Calculations on Ca6SiO8 (Fm-3m) with HSE06 hybrid DFT yield a theoretical band gap of 4.35 eV.
Calculations on orthorhombic NaGaO₂ (sodium gallate) (Pna2₁) with ensemble Monte Carlo (on r2SCAN's valleys corrected by HSE06) yield an electron mobility parallel to the electric field (Monte Carlo) of 140 cm²/(V s), an average energy per electron in an electric field of 300 kV/cm of 0.094 eV, a transient electron drift velocity averaged over the initial 50 nm at 300 kV/cm of 1.47 10⁷ cm/s and an electron drift velocity under an applied field of 300 kV/cm of 1.53 10⁷ cm/s.
Calculations on tetragonal NiSi₃P₄ (I4̄2m) with r2SCAN+rVV10 yield a mean atomic volume of 17.2 Å³ per atom. As measured, it has a volume of 17.22 Å³/atom (diffraction).
With r2SCAN meta-GGA, we obtain for ScNiIn (Pmma) a magnetic moment of 0.00 μB/atom.
Calculations on orthorhombic SrPtGe₂ (Cmcm) with r2SCAN meta-GGA yield a magnetic moment of 0.00 μB/atom.
Calculations on orthorhombic ErZn₂ (Imma) with phonons alone in r2SCAN, at 300 K yield an electron MFP at 300 K from r²SCAN of 5.8 nm.
With r2SCAN meta-GGA, we obtain for tetragonal Sr₂Ta₅O₉ (P4/mmm) a r.m.s. velocity on the Fermi surface of 6.19 10⁵ m/s, a plasma energy along the a direction of 3.81 eV, a plasma frequency along the b axis of 3.81 eV and an ω_p (E ∥ c) of 1.12 eV.
With r2SCAN, with independent particles, we obtain for tetragonal Ba₂LaPt (P4/nmm) (gap: HSE06, wavelength: 248, period: 100, width: 30, height: 150) an index of refraction of the film at 248 nm of 1.07 and an extinction coefficient κ of the film at a wavelength of 248 nm of 1.65.
Calculations on rhombohedral CaSnO₃ (calcium stannate) (R3̄) with HSE06+D3 yield a theoretical direct band gap of 5.31 eV, a density ρ of 5.28 g/cm3 and a decomposition energy (negative if stable) of 23 meV per atom. When CaSnO3 (perovskite type, Pnma) is measured, the density is 5.572 g/cm³ (X-ray cell volume).
Calculations on HfRh3 (Pm-3m) with r2SCAN meta-GGA yield a magnetic moment of 0.00 μB/atom.
With r2SCAN meta-GGA, we obtain for the (001) surface of CrB-type NbB (Cmcm) a work function Φ of 3.41 eV. Experimentally, NbB (Cmcm) has a work function of 3.58 eV (extrapolated to 0 K from linear high-temperature dependence).
With r2SCAN+rVV10, we obtain for orthorhombic RbSrTaS₄ (Pnma) a magnetic moment of 0.00 μB/atom.